Calculated properties

AM05 run on Ti2AlGaO6 (R3, rhombohedral) finished: density of states within about 0.4 eV of the Fermi energy = 0.513 states/eV per atom, spin polarization P close to the Fermi level = 90.75 %, largest atomic spin magnetic moment = 0.870 Bohr magnetons
r²SCAN+D3(BJ) run on orthorhombic perovskite BaPbO3 finished: calculated largest spacing between adjacent energy levels near the Fermi level = 0.301 eV, calculated occupied-unoccupied gap = 0.301 eV
PBE run on HfSnO4 (F-43m), neutral Hf vacancy, 24-atom cell finished: average outward displacement of the defect's nearest neighbors = -0.130 Å, maximum host-atom displacement Δr_max = 0.130 Å
PBEsol run on Mn2PdNi, (110) film, about 8 Å thick (on the ordered crystal's own axes) finished: magnetization M = 2.18 μB/atom
PBEsol run on W2Mo3Si3 (C2/c), Al substituting for Si (next to 4 Mo, 2 Si and 4 W), 1 in 12 finished: density of states within about 0.4 eV of the Fermi energy = 0.577 states/eV per atom
LDA run on Li6VBr8 (I4/mmm, tetragonal), Se at the Br position (6-fold site), site fraction 1/16 finished: net spin magnetic moment per cell = 5 Bohr magnetons, largest atomic spin magnetic moment = 2.163 Bohr magnetons
LDA run on orthorhombic GeS, 2D slab, 5-layer stack finished: conduction band minimum below the vacuum level = 3.93 eV [measured: GeS (Pnma): electron affinity 4.11 eV (photoemission ionisation energy minus band gap)]
r2SCAN run on TiZnTe4 (P2/m), neutral Te vacancy (4-fold site), 24-atom cell, from the pure elements (remark: doubtful: it includes the strain energy of another functional's geometry) finished: formation energy E_f = 1.00 eV
PBEsol run on ordered Sc0.75In0.25N (Cmmm, orthorhombic) finished: calculated largest spacing between adjacent energy levels near the Fermi level = 0.702 eV, calculated occupied-unoccupied gap = 0.702 eV
r²SCAN+D3(BJ) run on CdCl2 (R-3m, rhombohedral), 2D slab, 2-layer stack (remark: doubtful) finished: hole effective mass m_h* harmonically averaged over directions = 1.155 m_0
LDA run on alpha-quartz GeO2, neutral vacancy on the Ge sublattice, 27 atoms per supercell finished: average outward displacement of the defect's nearest neighbors = -0.261 Å, maximum host-atom displacement Δr_max = 0.670 Å
PBEsol run on WRuO4(100) slab (P-421m, tetragonal), 4.8-Å-thick slab finished: E_surf = 1.46 J/m^2
r2SCAN run on ordered Mg0.5Cd0.5S(11-20) slab (P3m1, trigonal), 6.1-Å-thick slab finished: conduction band minimum below the vacuum level = 3.39 eV
PBEsol run on D022 NbAl3, Zn at the Al position (site 2 of 2), site fraction 1/27 finished: substitution energy E_sub = 0.43 eV
PBE run on TaAl(11-20) slab (R-3m, rhombohedral), 4.4-Å-thick slab finished: E_surf = 1.84 J/m^2
MACE-MPA-0 (machine-learned potential) run on InF3(11-20) slab (R-3c, rhombohedral), 10.8-Å-thick slab finished: E_surf = 0.69 J/m^2